DFT results

- Ir2TaZr [No. 123], substitutional Co impurity at the Ir site, substitution level 1/16: r2SCAN DOS near EF (about ±0.4 eV) 0.674 states/eV per atom
- Zn8Ta [No. 139], (100) slab, film thickness 16.3 Å: WC (remark: doubtful: it includes the strain energy of another functional's geometry) E_surf 1.4 J/m²
- Sr3Si2As4 [C2/c]: r2SCAN a-axis length 9.244 angstrom, b-axis length 16.91 angstrom, unit-cell edge length c 7.418 angstrom, ρ 4.203 g/cc, mean distance to the closest neighbouring atom 2.616 angstrom, conventional unit cell angle β 122.5 °; vs measured: a = 9.205, b = 16.83, c = 7.376 Å (diffraction structure determination, on the paper's own axes)
- 4Hc-tantalum diselenide [No. 186], substitutional C impurity at the Se site (site 1 of 4), substitution level 1/24: rVV10 DOS near EF (about ±0.4 eV) 0.624 states/eV per atom